DFT results

Ag<sub>5</sub>Pd<sub>4</sub> in C2/m / SCAN / volume 16.0 Å³ per atom
eta2-CuAl / DFT-PBEsol / volume 13.6 Å³ per atom [measured: volume 14.03 Å³/atom (diffraction)]